[PBE] RuPtNi2Al8 in C2: minimum distance from Ru to its nearest neighbors = 2.523 angstrom, maximum first-shell bond length around ruthenium = 2.610 angstrom
[PBE] TiO2(B) in C2/m, (001) in-plane biaxial strain of -1.6%: cell parameter a = 12.08 angstrom, b lattice parameter = 3.699 angstrom, lattice parameter c = 6.717 angstrom, calculated density = 3.689 g/cm³, average nearest-neighbor distance = 1.849 angstrom, minimum distance from O to its nearest neighbors = 1.773 angstrom; vs experiment: TiO2 (C2/m): a = 12.197, b = 3.754, c = 6.535 Å (on the paper's own axes); unstrained TiO2 (TiO2(B), monoclinic, C2/m): density = 3.73 g/cm³
[r²SCAN] Sc4COCl4, freestanding sheet, under an in-plane biaxial strain of +3%: electronic DOS in a window of about ±0.2 eV centered on the Fermi energy = 0.331 states/eV per atom
[rigid-ion Morse (force field)] rutile GeO2 in P4_2/mnm, (001) in-plane biaxial strain of -1%: cell volume per atom = 9 Å³ per atom; vs experiment: unstrained GeO2 (P42/mnm): volume = 9.26 Å³/atom (diffraction)